Calculations on Hf1 S4 Sn1 (space group Pnc2) with rSCAN yield a calculated band gap of 0.32 eV. With PBEsol, we obtain for C2 N6 Si1 Y2 (space group C2/m) a calculated band gap of 2.12 eV. With HSE06, we obtain for Cu1 Ru2 (space group I4/mmm) (on the lattice of Ru2Pt) a calculated band gap of 0.00 eV. Calculations on Ba3 Ge1 O5 (space group P-43m) with TM yield a calculated band gap of 2.24 eV. Calculations on BaSrGa4O8 (space group P-31m) with r2SCAN yield a calculated band gap of 3.49 eV. With HSE06, we obtain for Au1 Cd4 (space group I4/mmm) a calculated band gap of 0.00 eV. With r2SCAN, we obtain for TaVC (space group Cm) a calculated band gap of 0.00 eV. With AM05, we obtain for B2 RhAl (space group Pm-3m) (+2% uniaxial strain along [110]) a calculated band gap of 0.00 eV. Calculations on monoclinic Ga2O3 (+1.5% biaxial strain in the (010) plane) with r2SCAN yield a calculated band gap of 2.83 eV. In the lab, unstrained Ga2O3 (beta, monoclinic, C2/m) shows a band gap of 4.85 eV. With HSE06, we obtain for CsCo2P2 (space group I4/mmm) (+1.6% uniaxial strain along [001]) a calculated band gap of 0.00 eV. With HSE06, we obtain for B2 Ir2 La1 N1 (space group I4/mmm) (+1.6% uniaxial strain along [001]) a calculated band gap of 0.00 eV. With PBEsol, we obtain for Ag3Sn (space group I4/mmm) a calculated band gap of 0.00 eV. As measured, Ag3Sn (Pmmn) has a band gap of 0 eV (a metal, no gap). Calculations on Ni1 Pt1 Ta1 Zn1 (space group F222) with HSE06 yield a calculated band gap of 0.00 eV. With HSE06, we obtain for Cu2 Eu2 Ge1 Si1 (space group P-6m2) (on the lattice of Ca2Cu2SiGe) (remark: doubtful: it relaxed to a cell whose proportions differ from the given one's by over 8%) a calculated band gap of 0.00 eV. Calculations on Fe2 In1 Ta1 (space group Fm-3m) with HSE06 yield a calculated band gap of 1.52 eV. Calculations on Al8 As1 P7 (space group R3m) with HSE06 yield a calculated band gap of 1.96 eV. Calculations on Cd1 Hg3 Se1 Te3 (space group R3m) with PBEsol yield a calculated band gap of 0.00 eV. Calculations on La3 Rh1 Zn2 (space group P4/mmm) with HSE06 yield a calculated band gap of 0.00 eV. With GW (G0W0 from HSE06), we obtain for S1 Se1 W1 (space group P-3m1) (-0.8% biaxial strain in the (0001) plane) a calculated band gap of 1.45 eV. Experiment gives S1 Se1 W1 (P3m1) an optical gap of 1.9 eV (film, 1 layer, 0 K, photoluminescence). With PBEsol, we obtain for Li3 Te2 (space group P-3m1) a calculated band gap of 0.00 eV. With HSE06, we obtain for Al2 As6 Ga2 In3 Sb1 (space group Cm) a calculated band gap of 0.70 eV. With AM05, we obtain for YZrZn4 (space group F-43m) a calculated band gap of 0.00 eV. Calculations on Cd4 S1 Se3 (space group Pmmm) with HSE06 (remark: doubtful) yield a calculated band gap of 0.48 eV. With rev-vdW-DF2, we obtain for Bi1 Cl1 Se1 (space group P63mc) a calculated band gap of 1.22 eV.